crystal, symmetry, system, method, remark, result, expt.
ZnGeN2, R3m, +2% uniaxial strain along [0001], GGA-PBEsol, -, a 3.171 Å; c 16.07 Å; theoretical density 5.909 g/cm^3; average distance from each atom to its closest neighbor 1.878 Å; minimum distance from Zn to its nearest neighbors 1.965 Å; maximum first-shell Zn–neighbour separation r_max 2.120 Å, -
PbSnAs2, R3m, -, PBE+D3(BJ), -, a 4.167 Å; c 26.80 Å; theoretical density 5.880 g/cm^3; average distance from each atom to its closest neighbor 2.664 Å, -
HfTi2N3, P-3m1, uniaxially strained by -1% along [0001], GGA-PBEsol, -, a 3.068 Å; c 7.349 Å; theoretical density 8.769 g/cm^3; average distance from each atom to its closest neighbor 2.140 Å; minimum distance from N to its nearest neighbors 2.114 Å; maximum first-shell N–neighbour separation r_max 2.195 Å, -
Fe3CoMn3, Cm, (100) in-plane biaxial strain of -0.5%, GGA-PBEsol, doubtful, a 7.693 Å; lattice constant b 3.418 Å; c 5.367 Å; theoretical density 9.294 g/cm^3; average distance from each atom to its closest neighbor 2.394 Å; minimum distance from Mn to its nearest neighbors 2.385 Å, -
Al4HfZrC5, R3m, (0001) in-plane biaxial strain of -2.4%, GGA-PBEsol, -, a 3.241 Å; c 41.20 Å; theoretical density 5.816 g/cm^3; average distance from each atom to its closest neighbor 2.051 Å; minimum distance from Zr to its nearest neighbors 2.320 Å; maximum first-shell Zr–neighbour separation r_max 2.340 Å, -
MgCdSnGeO6, R3, uniaxially strained by -2% along [1-100], GGA-PBEsol, -, a 5.183 Å; c 13.86 Å; theoretical density 6.466 g/cm^3; average distance from each atom to its closest neighbor 1.962 Å; minimum distance from Cd to its nearest neighbors 2.153 Å; maximum first-shell Cd–neighbour separation r_max 2.165 Å, -
ordered Zr0.5Ti0.5Se2, P2/m, (100) in-plane biaxial strain of -1.2%, r2SCAN+D3(BJ), -, a 6.122 Å; lattice constant b 3.627 Å; c 6.284 Å; theoretical density 5.415 g/cm^3; average distance from each atom to its closest neighbor 2.582 Å; minimum distance from Zr to its nearest neighbors 2.657 Å, -
La2AlInGeSi, Imm2, uniaxially strained by -0.75% along [100], GGA-PBEsol, -, a 4.274 Å; lattice constant b 4.411 Å; c 15.07 Å; theoretical density 6.083 g/cm^3; average distance from each atom to its closest neighbor 2.724 Å; minimum distance from Al to its nearest neighbors 2.429 Å, -
ordered Pd2Ge0.5Si0.5, C2/m, (001) in-plane biaxial strain of -1.2%, GGA-PBEsol, -, a 7.112 Å; lattice constant b 3.890 Å; c 7.238 Å; theoretical density 9.419 g/cm^3; average distance from each atom to its closest neighbor 2.444 Å; minimum distance from Pd to its nearest neighbors 2.433 Å, -
NaCl-type tin monophosphide, -, -, GGA-PBEsol, -, a 5.515 Å; theoretical density 5.928 g/cm^3; average distance from each atom to its closest neighbor 2.757 Å, "a = 5.536 Å (NaCl type), density 5.86 g/cm³ (NaCl type, high-pressure phase quenched to ambient, powder X-ray diffraction)"
metallic lithium, Fm-3m, -, GGA-PBE, -, a 4.325 Å; theoretical density 0.570 g/cm^3; average distance from each atom to its closest neighbor 3.058 Å, "a = 4.388 Å (γ, fcc, cold worked, below -201 C), density 0.5445 g/cm³ (ccp, 78 K)"
Ta2WRu, P4/mmm, +3% uniaxial strain along [110], GGA-PBEsol, -, a 3.201 Å; c 6.323 Å; theoretical density 16.59 g/cm^3; average distance from each atom to its closest neighbor 2.719 Å; minimum distance from Ta to its nearest neighbors 2.718 Å; maximum first-shell Ta–neighbour separation r_max 2.803 Å, -
ZrTiO4, P2/c, -, GGA-PBEsol, -, a 5.473 Å; lattice constant b 5.490 Å; c 5.755 Å; theoretical density 4.411 g/cm^3; average distance from each atom to its closest neighbor 1.945 Å; β angle of the conventional unit cell 117.8 degrees, "ZrTiO4 (orthorhombic, Pbcn): density 5.15 g/cm³ (theoretical density from unit cell)"
Eu4CoSn, F-43m, -, PBE+U, -, a 14.51 Å, -
rutile ruthenium oxide, -, pressurized to 4.5 GPa, GGA-PBE, -, a 4.493 Å; c 3.111 Å; theoretical density 7.037 g/cm^3; average distance from each atom to its closest neighbor 1.943 Å; minimum distance from O to its nearest neighbors 1.943 Å; maximum first-shell O–neighbour separation r_max 1.986 Å, "RuO2 (tetragonal, P42/mnm) at ambient pressure: a = 4.51, c = 3.11 Å, density 6970 kg/m³, or 6.97 g/cm³ (298 K)"
Dy3Ni7B2, P63/mmc, -, GGA-PBE, -, a 5.068 Å; c 14.27 Å, a = 5.08 Å (298 K)
β-sodium disulfide, -, (0001) in-plane biaxial strain of +3%, r2SCAN meta-GGA, -, a 4.576 Å; c 10.06 Å; theoretical density 2.004 g/cm^3; average distance from each atom to its closest neighbor 2.541 Å; minimum distance from S to its nearest neighbors 2.151 Å; maximum first-shell S–neighbour separation r_max 2.151 Å, "unstrained NaS (β, Li2O2 type, P63/mmc): a = 4.494, c = 10.228 Å (X-ray diffraction), density 2.05 g/cm³"
NaLiTi2O4, C2/m, (001) in-plane biaxial strain of +1%, GGA-PBEsol, -, a 10.71 Å; lattice constant b 2.950 Å; c 5.052 Å; theoretical density 3.994 g/cm^3; average distance from each atom to its closest neighbor 2.084 Å; minimum distance from O to its nearest neighbors 2.029 Å, -
GaB4N3P2, R3m, (0001) in-plane biaxial strain of +2%, GGA-PBEsol, -, a 3.020 Å; c 36.53 Å; theoretical density 3.745 g/cm^3; average distance from each atom to its closest neighbor 1.678 Å; minimum distance from Ga to its nearest neighbors 1.900 Å; maximum first-shell Ga–neighbour separation r_max 1.900 Å, -
TaTi3Si2Ge2, Pmmm, (100) in-plane biaxial strain of -3%, GGA-PBE, -, a 3.765 Å; lattice constant b 4.441 Å; c 7.314 Å; theoretical density 7.143 g/cm^3; average distance from each atom to its closest neighbor 2.616 Å; minimum distance from Ta to its nearest neighbors 2.656 Å, -
CoPt4Ni3Si8, Pm, uniaxially strained by +1.6% along [001], GGA-PBE, -, a 5.378 Å; lattice constant b 3.446 Å; c 11.91 Å; theoretical density 9.326 g/cm^3; average distance from each atom to its closest neighbor 2.351 Å; minimum distance from Ni to its nearest neighbors 2.257 Å, -
Ta2Nb2CN3, P3m1, -, GGA-PBE, -, a 3.006 Å; c 11.09 Å; theoretical density 11.51 g/cm^3; average distance from each atom to its closest neighbor 2.202 Å; minimum distance from Ta to its nearest neighbors 2.192 Å; maximum first-shell Ta–neighbour separation r_max 2.258 Å, -
CaCo2HfO6, R32, -, GGA-PBEsol, -, a 5.268 Å; c 11.92 Å; theoretical density 7.522 g/cm^3; average distance from each atom to its closest neighbor 1.932 Å, -
Dy2V10Fe3, P4/mbm, -, GGA-PBE, -, a 8.204 Å; c 7.033 Å, -
ScB3As4, Imm2, pressurized to 3 GPa, rVV10, -, a 3.425 Å; lattice constant b 10.60 Å; c 7.586 Å; theoretical density 4.549 g/cm^3; average distance from each atom to its closest neighbor 2.081 Å; average As-site bond length (first coordination sphere) 2.047 Å, -
BeCo, Pm-3m, -, GGA-PBE, -, a 2.591 Å; theoretical density 6.483 g/cm^3; average distance from each atom to its closest neighbor 2.244 Å, "a = 2.606 Å (CsCl type), density 6.307 g/cm³ (X-ray density)"
CrSi2, P6422, -, GGA-PBE, -, a 4.405 Å; c 6.361 Å; theoretical density 5.042 g/cm^3; average distance from each atom to its closest neighbor 2.471 Å; min. NN distance for Cr 2.473 Å, "a = 4.422 Å, density 4.98 g/cm³ (300 K)"
Mn3Ga, P21/m, (010) in-plane biaxial strain of +0.5%, GGA-PBE, -, a 5.059 Å; lattice constant b 4.210 Å; c 5.342 Å; theoretical density 7.769 g/cm^3; average distance from each atom to its closest neighbor 2.485 Å; minimum distance from Ga to its nearest neighbors 2.529 Å, "unstrained Mn3Ga (tetragonal, I4/mmm): density 7184 kg/m³ (300 K, from X-ray cell)"
2H-silicon carbide, P63mc, (0001) in-plane biaxial strain of -0.75%, GGA-PBEsol, -, a 3.052 Å; c 5.055 Å; theoretical density 3.265 g/cm^3; average distance from each atom to its closest neighbor 1.873 Å; minimum distance from C to its nearest neighbors 1.873 Å; maximum first-shell C–neighbour separation r_max 1.894 Å, "unstrained SiC (2H wurtzite, P63mc): a = 3.079, c = 5.053 Å (single crystal, X-ray diffraction), density 3.2 g/cm³ (single crystal, X-ray density, X-ray diffraction)"
beta-germanium(IV) nitride, P63/m, (0001) in-plane biaxial strain of +1.5%, GGA-PBEsol, -, a 8.178 Å; c 3.065 Å; theoretical density 5.125 g/cm^3; average distance from each atom to its closest neighbor 1.848 Å; minimum distance from N to its nearest neighbors 1.847 Å; maximum first-shell N–neighbour separation r_max 1.869 Å, "unstrained Ge3N4 (P63/m): a = 8.032 Å (powder diffraction); unstrained Ge3N4 (hexagonal): density 5.25 g/cm³ (powder, 298 K)"
CdHgBr2I2, P-4m2, -, PBE+D3(BJ), -, a 4.315 Å; c 11.81 Å; theoretical density 5.488 g/cm^3; average distance from each atom to its closest neighbor 2.742 Å; minimum distance from Cd to its nearest neighbors 2.807 Å; maximum first-shell Cd–neighbour separation r_max 2.807 Å, -
In3Ga2AlN6, Cm, at 12 GPa, GGA-PBE, -, a 12.14 Å; lattice constant b 3.286 Å; c 7.906 Å; theoretical density 6.487 g/cm^3; average distance from each atom to its closest neighbor 1.970 Å; minimum distance from Al to its nearest neighbors 1.871 Å, -